Simulation summary

1. ordered GeAs₀.₂₅P₀.₇₅ [#107], at 6 GPa: PBEsol (remark: without LO-TO splitting) highest Γ-point phonon frequency 339 cm^-1
2. ordered Cd₀.₅Hg₀.₅S [#122], +0.5% biaxial strain in the (100) plane: r2SCAN-L volume per atom 26.2 Å³/atom
3. Cu₄Bi [#87]: r2SCAN volume per atom 14.9 Å³/atom
4. Ge₄S₃SeTe₄ [#156]: BEEF-vdW formation energy per atom -0.01 eV atom⁻¹
5. HgIn₄As₄S [#160]: SevenNet-l3i5+D3(BJ) (machine-learned potential) min. optical phonon freq. at Γ (imag. as negative) 21.73 cm^-1
6. aluminum antimonide [#136], -1.5% uniaxial strain along [110], other dimensions held: LC-ωPBE theoretical energy gap 5.29 eV; vs expt.: unstrained AlSb (zincblende, F-43m): band gap 1.6 eV (0 K)
7. SrCoS₂O₈ [#12], on the lattice of BaCoS2O8: PBEsol+SOC net magnetization 0.25 μB/atom
8. orthorhombic iridium monosilicide: MACE-MPA-0 (machine-learned potential) formation energy per atom -0.71 eV atom⁻¹; vs expt.: formation enthalpy -129 kJ/mol
9. Zr₂RuZn [#123]: r2SCAN formation energy per atom -0.49 eV atom⁻¹
10. InAl₂As₂Sb [#6]: mBJ effective mass of electrons 0.15 m0
11. Zr2NbCo2 [Immm]: r2SCAN largest Co–ligand distance in the first coordination shell 2.463 Å
12. ScIn₃Te₆ [#146]: SevenNet-l3i5 (machine-learned potential) (remark: without LO-TO splitting) highest Γ-point phonon frequency 200 cm^-1
13. Pd₂PtAg [#123]: PBEsol D(E) averaged from about 0.2 eV below to about 0.2 eV above EF 1.458 states/eV per atom, mean Fermi speed 2.556 10⁵ m/s, G_VRH 58.46 GPa, VRH Young's modulus 159.4 GPa, C11 314.5 GPa, C12 109.2 GPa
14. MgSb₂ [#98]: HSE12s theoretical energy gap 1.39 eV
15. InGa3Al4P8 [R3m]: r2SCAN theoretical energy gap 1.50 eV
16. BeCd₂ZnTe₄ [#160]: PBEsol min. optical phonon freq. at Γ (imag. as negative) 24.47 cm^-1